Within GW (G0W0 from PBEsol), orthorhombic tridymite (SiO2) (space group C2221, orthorhombic) is found to have a theoretical smallest direct gap of 8.791 eV. In the lab, SiO2 (P42/mnm) shows an optical gap of 8.75 eV (single crystal, 290 K, optical absorption threshold).